crystal  symmetry  case  functional  remark  result  experiment
Al2AsSb  P3m1, #156  -  PBEsol+D3  -  volume per atom 26 Å3/atom  -
Ga4Pt4YLa  P4mm, #99  -  PET-MAD-S 1.6 (machine-learned potential)  -  volume per atom 19 Å3/atom  -
BiScSe2Te  R3m, #160  -  optB88-vdW  -  formation energy from the elements -1.0 eV per atom  -
InGa3Se3S  P3m1  at 1.5 GPa  HSE06@PBE  -  computed band gap Eg 1.4 eV  -
n = 3 Ruddlesden–Popper Ti3Sr4O10  -  [100] axis strained uniaxially by -1.6%  DFT-PBEsol  -  volume per atom 12 Å3/atom  -
CoPt3SiGe3  Pm  -  MACE-MPA-0 (machine-learned potential)  -  volume per atom 15 Å3/atom  -
Sn4AuIn4Cu  C2, #5  (001)-plane biaxial strain: -0.75%  DFT-PBEsol  doubtful  E_strained − E_unstrained 0.956 meV atom⁻¹  -
Ta5Ti2C6Si  R3m  on the lattice of Ta5V2C6Si  vdW-DF-C09  -  DOS within ~0.4 eV of EF 0.393 states/eV per atom  -
MgZnO2  Pmc21  -  DFT (LDA)  -  computed direct gap Eg,dir 1.958 eV  MgZnO2 (alloy, P63mc): band gap = 4.5 eV (film)
alpha-GaN  -  -  DFT-PBE  -  volume per atom 12 Å3/atom  volume = 11.52 Å³/atom (diffraction)
Mn2MgSe3  Cmcm, #63  -  DFT (LDA)  -  maximum site-projected spin moment 4.030 Bohr magnetons  -
WMoO6  Amm2, #38  (001)-plane biaxial strain: -0.8%  DFT-PBE  doubtful: the result may have an error that comes from the set-up or the analysis  CBM effective mass 0.47 m_e  -
PbZn5Eu2  Cmcm, #63  -  PBE+U  -  magnetic moment 1.8 μB/atom  -
CaSnGe2  P4/mmm  -  PET-OMAD-S (machine-learned potential)  -  compression modulus 57 GPa  -
Sn2ZrGeO8  Cmm2, #35  -  DFT-PBE  -  computed direct gap Eg,dir 1.594 eV  -
pyrite-type RuS2  Pa-3, #205  pressurized to 3 GPa  DFT-PBEsol  -  volume per atom 14 Å3/atom  RuS2 (Pa-3) at ambient pressure: volume = 14.72 Å³/atom (diffraction)
CuNaS  P4/nmm, #129  (001)-plane biaxial strain: +2%  DFT-r2SCAN  -  computed band gap Eg 0.8 eV  -
TiS2  P-3m1, #164  -  DFT (LDA)  -  volume per atom 17 Å3/atom  volume = 18.96 Å³/atom (diffraction)
HgPBr  Cm, #8  (001)-plane biaxial strain: -0.75%  PBE+D3(BJ)  -  distance from Hg to its farthest first-shell neighbor 2.534 angstrom; (001) out-of-plane strain 0.278 %  -
TaCe3O6Cl3  P63/m, #176  (0001)-plane biaxial strain: +1.6%  DFT-PBEsol  -  magnetic moment 0.2 μB/atom  -
GeS  -  two-dimensional crystal  LAK  doubtful: it relaxed to a cell whose proportions differ from the given one's by over 8%  ionization potential (IP) 5.4 eV  -
TiTaS4  P-6m2, #187  -  revPBE  -  DOS within ~0.2 eV of EF 0.483 states/eV per atom  -
GeSi7  P-43m, #215  (001)-plane biaxial strain: -1.5%  DFT-PBEsol  without LO-TO splitting  highest optical phonon frequency at Γ 510 1/cm  -
EuSi2  P4132, #213  -  rSCAN  -  DOS within ~0.4 eV of EF 0.973 states/eV per atom; DOS spin polarization near EF 88.27 %; maximum site-projected spin moment 6.508 Bohr magnetons  -
Nb2O5  P2/m  -  DFT-PBEsol  -  computed band gap Eg 1.7 eV  band gap = 3.1 eV (monoclinic, powder, diffuse reflectance spectroscopy)
hexagonal CdS  -  -  DFT-PBE  -  shear modulus (VRH average) 17.17 GPa; E_VRH 46.56 GPa; elastic stiffness coefficient c11 78.48 GPa; elastic stiffness coefficient c12 45.19 GPa; elastic stiffness coefficient c13 37.83 GPa  shear modulus = 15 GPa (hexagonal, polycrystal, 293 K), Young's modulus = 45 GPa, C11 = 84.31 GPa (B4 (α-ZnS type), 300 K), C12 = 52.08 GPa (wurtzite, single crystal, 300 K, adiabatic), C13 = 46.3 GPa (wurtzite)
YLuO3  P3m1, #156  -  DFT (LDA)  without LO-TO splitting  highest optical phonon frequency at Γ 542 1/cm  -
Ga2In4Se5S  -  two-dimensional crystal, in-plane strain: -0.75%, biaxial  MACE-MPA-0 (machine-learned potential)  -  E_strained − E_unstrained 0.962 meV atom⁻¹; mean in-plane 2D stress (positive = tensile) -0.611 N/m  -
CrSb2  Pnnm  -  TPSS  not the ground state  DOS within ~0.2 eV of EF 0.517 states/eV per atom; DOS spin polarization near EF -89.10 %; maximum site-projected spin moment 2.071 Bohr magnetons  ordered moment = 1.94 μB (marcasite, for Cr, neutron diffraction)
VSnS2Se2  -  two-dimensional crystal  DFT-PBEsol  -  magnetic moment 0.1 μB/atom  -
Co2Sr4O7  Cmce, #64  -  DFT-r2SCAN  -  maximum site-projected spin moment 1.840 Bohr magnetons  -
ThRu2Ge2  I4/mmm  -  SevenNet-0 (machine-learned potential)  -  compression modulus 144 GPa  -